Co$_3$V (space group No. 194)
functional: GGA-PBEsol
formation energy: -0.2 eV/atom

ClO$_8$Pb$_2$Se$_2$V (space group No. 4)
functional: B3LYP
calculated least direct gap: 3.31 eV

IrS2 (space group Pnma), on the r2SCAN structure
functional: r2SCAN with independent particles and HSE06's gap, where absorption reaches 1 per μm
remark: by direct transitions alone, 0.22 eV above the indirect gap
calculated optical gap: 1.35 eV
measured: optical gap = 0.9 eV (orthorhombic, polycrystal, p-type)

half-Heusler zirconium nickel tin, structure relaxed at the r²SCAN level
functional: CAM-B3LYP
calculated band gap: 2.6 eV
measured: band gap = 0.46 eV (activation of high-temperature resistivity)